At the r2SCAN level, KB5O7(OH)2 in P2_1/c shows a mean Bader charge (K) of 0.91 e, a mean Bader charge (H) of 0.64 e, a mean Bader charge (B) of 2.43 e and a mean Bader charge (O) of -1.59 e.
At the r2SCAN+rVV10 level, SrAu2S2 in I41/amd shows a quadrupole coupling size (S) of 14.4 MHz and a highest NQR line (S) of 7.21 MHz.
According to r2SCAN, intermetallic Zr2TiAg in P4/mmm has an electrons per atom (filled shells, Zr 4d) of 3.2, a band centre from the Fermi level (filled shells, Zr 4d) of -1.40 eV, an electrons per atom (filled shells, Ti 3d) of 2.8, a band centre from the Fermi level (filled shells, Ti 3d) of -1.17 eV, an electrons per atom (filled shells, Ag 4d) of 9.7 and a band centre from the Fermi level (filled shells, Ag 4d) of -5.32 eV.
At the r2SCAN+rVV10 level, CsMnCmSe3 in Cmcm shows a largest spin moment within a sphere of 6.74 μB and a best other order less best altermagnet of -15 meV per magnetic atom.
At the r2SCAN level, rubidium palladium fluoride (RbPdF4) in C2/c shows an energy above hull of 35 meV/atom, a cohesive energy of 3.47 eV/atom and a density of 4.64 g/cm³.
According to r2SCAN, SrMoO4 in P21/c has a shear modulus of 24.3 GPa, a Young's modulus of 63.5 GPa, a Poisson ratio of 0.31, a density of 4.41 g/cm³, a hydrostatic bulk modulus of 54.7 GPa and a universal anisotropy index of 1.4. When SrMoO4 (I41/a) is measured, the shear modulus is 36.37 GPa (298 K, Hill average from single-crystal elastic constants, ultrasonic pulse), the Young's modulus is 87 GPa, the Poisson's ratio is 0.301 (Hill average from single-crystal elastic constants, ultrasonic pulse) and the bulk modulus is 73 GPa (from elastic constants compiled in Landolt-Börnstein). When SrMoO4 (scheelite, I41/a) is measured, the density is 4.662 g/cm³.
At the r2SCAN level, V12Ga3Sn in Pmmm shows a states at the Fermi level per eV per atom of its element (V 3d) of 1.10, a states at the Fermi level per eV per atom of its element (Ga 4s) of 0.018, a states at the Fermi level per eV per atom of its element (Ga 4p) of 0.24, a states at the Fermi level per eV per atom of its element (Sn 5s) of 0.015 and a states at the Fermi level per eV per atom of its element (Sn 5p) of 0.19.
At the r2SCAN+rVV10 level, rubidium silver indium arsenide (Rb2AgInAs2) in Ibam shows an electrons per atom (filled shells, Rb 4p) of 6.0, a band centre from the valence band top (filled shells, Rb 4p) of -12.19 eV, an electrons per atom (filled shells, Ag 4d) of 9.9, a band centre from the valence band top (filled shells, Ag 4d) of -4.05 eV, an electrons per atom (filled shells, In 5s) of 1.0 and a band centre from the valence band top (filled shells, In 5s) of -6.03 eV.
At the r2SCAN level, intermetallic RbK3Cd2Pb2 in Pm shows a nearest neighbours (Cd–Pb) of 2.85 Å, a nearest neighbours (K–Pb) of 3.75 Å and a nearest neighbours (Rb–Pb) of 3.82 Å.
According to r2SCAN, scandium rhodium phosphide (Sc3Rh4P4) in Immm has a plasma frequency of 3.08 eV, a rms Fermi velocity of 3.67 ×10⁵ m/s, a resistivity times mean free path of 21.0 ×10⁻¹⁶ Ω m², a lowest plasma frequency of 1.96 eV, a highest plasma frequency of 3.65 eV and a resistivity times mean free path along best axis of 15.7 ×10⁻¹⁶ Ω m².
According to HSE06, Cs4SeF2 in Cmcm has a calculated least direct gap of 2.97 eV and a calculated band gap with spin-orbit coupling of 2.92 eV.
At the r2SCAN level, CsNa2BO3 in Pmmn shows a bulk modulus of 54 GPa.
At the r2SCAN level, intermetallic Au12Zn3Al in P4/mmm shows a colour CIELAB (L*) of 80, a colour CIELAB (a*) of 7, a colour CIELAB (b*) of 4 and a colour CIELAB (C*) of 8.
At the r2SCAN+rVV10 level, sodium cerium yttrium telluride (Na2CeYTe4) in P2/m shows a mean Bader basin volume (Na) of 10.2 Å³, a mean Bader basin volume (Ce) of 22.5 Å³, a mean Bader basin volume (Y) of 16.7 Å³ and a mean Bader basin volume (Te) of 49.8 Å³.
At the r2SCAN level, CrRuRh4 in C2/m shows a volume of 13.6 Å³/atom.
At the r2SCAN+rVV10 level, scandium telluride (ScTe2) in Cmcm shows a unscreened plasma energy of free electrons of 3.02 eV, a least unscreened plasma energy over polarisations of 0.69 eV, a lowest plasmon of 6.47 eV, an interband onset of 0.97 eV, a sunlight absorbed by an opaque piece of 60 % and a daylight through a 10 nm film of 36 %.
At the r2SCAN level, intermetallic Sc3Pd12Zn in P4/mmm shows a mean interband ε2 from 800 to 2500 nm of 20.
At the r2SCAN level, rubidium thorium oxide (Rb4ThO4) in C2/m shows an electrons per atom (filled shells, Rb 4p) of 5.9, a band centre from the valence band top (filled shells, Rb 4p) of -10.74 eV, an electrons per atom (filled shells, Th 6d) of 1.5, a band centre from the valence band top (filled shells, Th 6d) of -1.79 eV, an electrons per atom (filled shells, Th 5f) of 0.7 and a band centre from the valence band top (filled shells, Th 5f) of -0.85 eV.
At the r2SCAN+rVV10 level, BaAg2SiTeS3 in P1 shows an electron mass (at 13° from a) of 0.44 m_e, an electron mass (at 28° from [011]) of 0.49 m_e and an electron mass (at 12° from [1−11]) of 0.53 m_e.
According to r2SCAN shifted to the HSE06 gap, cesium rubidium osmium oxide (CsRb3Os2O8) in P-3m1 has a calculated onset above band gap of 0.03 eV, an onset of direct absorption at 10 per μm of 2.69 eV, a direct absorption at 589 nm of 0.00 per μm and an efficiency of an ideal solar cell 0.5 μm thick by direct absorption of 8.4 %.
At the r2SCAN+rVV10 shifted to the HSE06 gap level, Mg2GeSe4 in I-42m shows an onset of direct absorption at 1 per μm of 3.27 eV, a calculated onset above band gap of 0.25 eV, an onset of direct absorption at 10 per μm of 3.45 eV, a direct absorption at 589 nm of 0.00 per μm and an efficiency of an ideal solar cell 0.5 μm thick by direct absorption of 2.2 %.
At the r2SCAN level, intermetallic Hf5AlSn2 in I4/mcm shows an interband ε2 (3 eV) of 13 and an interband ε2 (5 eV) of 9.9.
According to r2SCAN+rVV10, Ag2GeBr4 in Fdd2 has a band centre from the valence band top (filled shells, Br 4p) of -2.74 eV.
According to r2SCAN shifted to the HSE06 gap, CuIn5S8 in F-43m has a refractive index at long wavelengths of 2.62, an electronic permittivity of 6.86, a refractive index at 589 nm of 2.88, an onset of direct absorption at 1 per μm of 2.07 eV, a calculated onset above band gap of 0.99 eV and an onset of direct absorption at 10 per μm of 2.93 eV.
At the r2SCAN level, C15b-type YbCu4In shows a colour CIELAB (L*) of 85, a colour CIELAB (a*) of -7, a colour CIELAB (b*) of 7 and a colour CIELAB (C*) of 10.
At the r2SCAN level, TlSc3N2 in P63/mmc shows a states at the Fermi level of 0.31 per eV per atom.
At the r2SCAN level, SrPt2In2 in P21/m shows a nearest neighbours (Pt–In) of 2.67 Å and a nearest neighbours (Sr–Pt) of 3.10 Å.
According to r2SCAN, calcium manganese gallium selenide (Ca2MnGaSe5) in Cmc2_1 has a formation energy of -1.38 eV/atom.
According to r2SCAN, rhodium gold germanide (Rh2AuGe4) in R-3m has an interband ε2 (3 eV) of 14 and an interband ε2 (5 eV) of 8.3.
At the r2SCAN level, intermetallic Er4Pt9Al24 in P-1 shows an elastic constant (C45) of -0.6 GPa, an elastic constant (C46) of 1.5 GPa and an elastic constant (C56) of -1.3 GPa.
According to r2SCAN+rVV10, manganese indium titanium telluride (MnInTiTe3) in P2_1/m has a volume of 27.2 Å³/atom.
According to r2SCAN+U+rVV10 shifted to the HSE06 gap, Rb2MoBr2F4 in I4/mmm has a calculated onset above band gap of 1.45 eV, an onset of direct absorption at 10 per μm of 5.20 eV, a direct absorption at 589 nm of 0.00 per μm and an efficiency of an ideal solar cell 0.5 μm thick by direct absorption of 0.9 %.